At the PBEsol level, Ag2RuBr6 (space group Fm-3m) (remark: not the ground state) shows a calculated energy gap of 0.0 eV.
At the HISS level, Ga$_{4}$AlAs$_{3}$Sb$_{2}$ (space group R3m) ((10-10) biaxial strain, ε = -2.4%) shows a V/N of 24 Å³ per atom.
According to r²SCAN, LiBaOH (space group P4/nmm) has a lowest q = 0 optical phonon frequency ν$_{opt}$ (minus sign if imaginary) of 78.95 cm^-1, a relative permittivity ε$_{r}$ (electronic contribution, averaged over directions) of 3.930, a mean long-wavelength refractive index of 1.982 and an optical birefringence (extraordinary minus ordinary) of 0.010.
According to rMS-RPBEl, CuIn (space group P63/mmc) has a V/N of 19 Å³ per atom.
At the r2SCAN+rVV10 level, CoRu$_{2}$Cu (space group P4/mmm) shows a V/N of 12 Å³ per atom.
At the SevenNet-l3i5 (machine-learned potential) level, Al2BP3 (space group P3m1) (-0.5% biaxial strain in the (0001) plane) shows a V/N of 17 Å³ per atom.
At the r²SCAN level, Al3B2As5 (space group Imm2) shows a calculated energy gap of 0.9 eV.
At the PBEsol level, CaY$_{2}$SnO (space group P4/mmm) shows a ΔH$_{f}$ of -1.6 eV atom⁻¹.
At the r²SCAN level, ZnHgTe$_{2}$ (space group P3m1) ((11-20) biaxial strain, ε = +3%) shows a total energy per atom referenced to zero strain of 13.64 meV atom⁻¹ and a half-trace of the in-plane stress tensor (compression negative) of 2.203 GPa.
According to r²SCAN, Zr$_{4}$AlSn (space group I422) has an electronic DOS in a window of about ±0.2 eV centered on the Fermi energy of 0.726 states/eV per atom, a free-carrier plasma energy averaged over all directions of 3.062 eV, an in-plane Drude plasma frequency of 3.010 eV, an intraband plasma frequency ω$_{p}$ (E ∥ c) of 3.164 eV, a direction-averaged ρλ of 17.69 10⁻¹⁶ Ω m² and a basal-plane resistivity scaling figure of merit (ρ$_{0λ}$) of 17.74 10⁻¹⁶ Ω m².
At the HSE06 level, BaMgZrSe$_{4}$ (space group P4/nbm) ((001) biaxial strain, ε = +2.4%) shows a calculated minimum vertical band gap of 3.492 eV, a total energy per atom referenced to zero strain of 5.523 meV atom⁻¹ and a half-trace of the in-plane stress tensor (compression negative) of 1.079 GPa.
At the r²SCAN level, Ti$_{3}$Ru (space group Immm) ((001) biaxial strain, ε = +1%) shows an electronic DOS in a window of about ±0.2 eV centered on the Fermi energy of 1.010 states/eV per atom, a Fermi velocity averaged over the Fermi surface of 2.707 10⁵ m/s, a total energy per atom referenced to zero strain of 2.814 meV atom⁻¹ and a half-trace of the in-plane stress tensor (compression negative) of 2.779 GPa.
At the HSE06 level, YLuAgO$_{2}$ (space group I4mm) (remark: without LO-TO splitting) shows a maximum zone-center phonon frequency (no LO-TO splitting) of 537 cm^-1.
According to LDA, NbPt2Ag (space group P4/mmm) has a calculated energy gap of 0.0 eV.
According to WC, MgHf3C4 (space group Pm-3m) has a ΔH$_{f}$ of -0.4 eV atom⁻¹.
At the HSE06 level, NiAs-type MgTe (space group P63/mmc) (+0.5% biaxial strain in the (0001) plane) shows a calculated energy gap of 1.4 eV. In experiments on unstrained MgTe (F-43m), the band gap is 3.5 eV (quoted in the Experimental column of Table 1).
According to r²SCAN, orthorhombic lanthanum orthotantalate ((010) biaxial strain, ε = -1.2%) has a total energy per atom referenced to zero strain of 4.906 meV atom⁻¹ and a half-trace of the in-plane stress tensor (compression negative) of -4.877 GPa.
According to PBEsol, CrMn2Ni (space group Fm-3m) (+3.6% biaxial strain in the (001) plane, other dimensions held) (remark: doubtful) has a lowest q = 0 optical phonon frequency ν$_{opt}$ (minus sign if imaginary) of 193.9 cm^-1.
According to CHGNet 0.3.0 (machine-learned potential), Sc6NiRu2Ir3 (space group C2/m) (+1% uniaxial strain along [010]) (remark: without LO-TO splitting) has a maximum zone-center phonon frequency (no LO-TO splitting) of 183 cm^-1.
At the BEEF-vdW level, Mo2WTiSi4 (space group Pmm2) shows a ΔH$_{f}$ of -0.2 eV atom⁻¹.
According to SCAN, Ti$_{3}$Mg$_{5}$ (space group Pmmm) (lattice fixed to that of Ti$_{3}$In$_{5}$) has a magnetic moment of 0.5 μ_B/atom.
According to vdW-DF3-opt2, ZrPt2Cu (space group I4/mmm) has an electronic DOS in a window of about ±0.2 eV centered on the Fermi energy of 0.389 states/eV per atom and a Fermi velocity averaged over the Fermi surface of 5.456 10⁵ m/s.
At the AM05 level, In$_{3}$GaP$_{4}$ (space group R-3m) (remark: doubtful: it includes the strain energy of another functional's geometry) shows a ΔH$_{f}$ of 0.0 eV atom⁻¹.
According to PBEsol, WMo (space group R3) has a phonon-limited basal-plane resistivity at room temperature of 17.88 micro-ohm cm, a ρ$_{c}$ (phonon-limited, 300 K) of 17.81 micro-ohm cm, a λ$_{e}$-ph of 0.342 and an electron mean free path λ (300 K) of 7.603 nm.
At the LDA level, Hf$_{6}$Ga$_{2}$C (space group P4/mmm) (lattice fixed to that of Ti$_{6}$Ga$_{2}$C) shows a calculated energy gap of 0.0 eV.
At the r²SCAN level, Sr2PbS3 (space group P-3m1) shows a calculated energy gap of 2.4 eV.
According to PET-OMat-S (machine-learned potential), Ag$_{2}$Rh$_{3}$Zn (space group P4/mmm) has a lowest q = 0 optical phonon frequency ν$_{opt}$ (minus sign if imaginary) of 67.66 cm^-1.
At the vdW-DF-C09 level, rhombohedral lanthanum iron oxide ((0001) biaxial strain, ε$_{∥}$ = +2.4%, ε$_{⊥}$ = 0) shows a magnetic moment of 0.8 μ_B/atom. Measurements on unstrained LaFeO3 (orthorhombic perovskite, Pnma) find a saturation moment per atom of 0.0088 μB (single crystal, in a saturating field, weak ferromagnetic moment of canted antiferromagnet, bulk).
At the r²SCAN level, Mg$_{3}$Y$_{2}$Mn (space group P4/mmm) (remark: doubtful: it relaxed to a cell whose proportions differ from the given one's by over 8%) shows a V/N of 25 Å³ per atom.
At the PBEsol level, Mn$_{3}$Mo (space group Immm) shows a calculated energy gap of 0.0 eV.
At the HSE06 level, TaMo$_{6}$ (space group R-3m) ((0001) biaxial strain, ε = -2%) shows a V/N of 15 Å³ per atom.
At the HISS level, Li3UO4 (space group I4/mmm) (+3% uniaxial strain along [100], other dimensions held) shows a magnetic moment of 0.1 μ_B/atom.